Computed values

compound & symmetry & system & method & remark & work function [eV] & lab value \\
\hline
lautite (CuAsS) & Pnma & (100) surface, film thickness 22.5 Å & PBEsol & - & 4.3 & - \\
Al$_2$NiRu & P4/mmm & (110) surface, film thickness 6.3 Å & PBEsol & - & 4.9 & - \\
Ir$_2$MoZrSi$_2$ & Pmn2$_1$ & (100) surface, film thickness 7.6 Å & r²SCAN & - & 4.6 & - \\
ordered Sc$_{0.4}$In$_{0.4}$Al$_{0.2}$N & C2/m & (100) surface, film thickness 13.7 Å & r²SCAN & - & 5.1 & - \\
AuCu4Al5 & Cm & (010) surface, 4.1 Å film & PBEsol & - & 4.7 & - \\
AgAu$_2$ & Immm & (010) surface, film thickness 6.1 Å & PW91 & - & 4.8 & - \\
η-Sn$_4$Au & Ccce & (001) surface, film thickness 6.7 Å & rev-vdW-DF2 & - & 4.2 & - \\
GaAu & - & (001) surface slab, ~9 Å thick, outermost Ga replaced by In & rev-vdW-DF2 & doubtful & 4.4 & - \\
θ-Ga$_2$Cu & - & (001) surface, film thickness 11.5 Å & PBEsol & - & 4.8 & - \\
VTa$_4$C$_5$ & Immm & (010) surface, film thickness 6.6 Å & PBEsol & - & 3.7 & - \\
Ta3CN2 & Amm2 & (010) surface, 13.8 Å film & PW91 & - & 4.5 & - \\
ordered TiSi$_{0.5}$Ge$_{0.5}$ & C2/m & (100) surface, film thickness 8.7 Å & PBEsol & - & 3.8 & - \\
PtRh & R$\bar{3}$m & (11$\bar{2}$0) surface, film thickness 5.5 Å & PBE & - & 5.1 & - \\
orthorhombic NiGe & Pnma & (010) surface, 3.5 Å film & PBE & - & 4.7 & - \\
GeBiInTe4 & - & Pb substituting for Bi in a sheet, under +1% of biaxial strain in its plane, 1 in 4 & LDA & doubtful & 5.3 & - \\
ordered In$_{0.5}$Ga$_{0.5}$Sb & Cm & (010) surface, film thickness 8.6 Å & LDA & - & 4.6 & - \\
ordered NiGa$_{0.5}$Al$_{0.5}$ & Fm$\bar{3}$m & (110) surface, film thickness 8.1 Å & PBEsol & - & 4.8 & - \\
TaScS$_6$ & Pm & free-standing 2D crystal, 1 monolayer & r2SCAN+D3(BJ) & doubtful & 4.4 & - \\
NiSi & Pmmn & (010) surface, film thickness 6.5 Å & PBEsol & - & 4.9 & NiSi (Pnma): work function 4.82 eV \\
ordered W$_{0.5}$Mo$_{0.5}$Si$_2$ & C2/m & (100) surface, film thickness 12.2 Å & PBE & - & 4.5 & - \\
TaAs & - & (100) surface slab, ~9 Å thick, outermost As replaced by Ge & PBE & - & 4.6 & - \\
MnSiSb2 & P3m1 & (11-20) surface, 6.0 Å film & PBEsol & - & 4.8 & - \\
AlSb & I$\bar{4}$m2 & (100) surface, film thickness 16.3 Å & PBEsol & - & 4.1 & AlSb (zincblende, F-43m): work function 4.86 eV \\
HfSnS2Se2 & - & sheet & PBE & doubtful & 5.9 & - \\
CoCuSi2 & Pmn21 & (100) surface, 6.8 Å film & LDA & - & 4.9 & - \\
VTiO$_4$ & Cmmm & (100) surface, film thickness 9.8 Å & AM05 & - & 5.8 & - \\
NiAsP & Pca21 & (010) surface, 11.1 Å film & PBEsol & - & 4.7 & - \\
C & R$\bar{3}$m & free-standing 2D crystal, number of layers: 4 & rev-vdW-DF2 & doubtful & 4.4 & C (P63/mmc): work function 4.8 eV (film, 7 layers, Kelvin probe force microscopy in ultra-high vacuum) \\
NbW$_3$Se$_2$Te$_6$ & Pm & free-standing 2D crystal, number of layers: 2 & r2SCAN+rVV10 & doubtful & 4.6 & - \\
TaMoS4 & C2/m & sheet, 1 layer & rev-vdW-DF2 & - & 6.1 & - \\
MoP & P-6m2 & (11-20) surface, 8.1 Å film & LDA & - & 4.6 & - \\
Pb$_4$InTe$_5$ & I4/mmm & (110) surface, film thickness 9.6 Å & PBEsol & - & 4.3 & - \\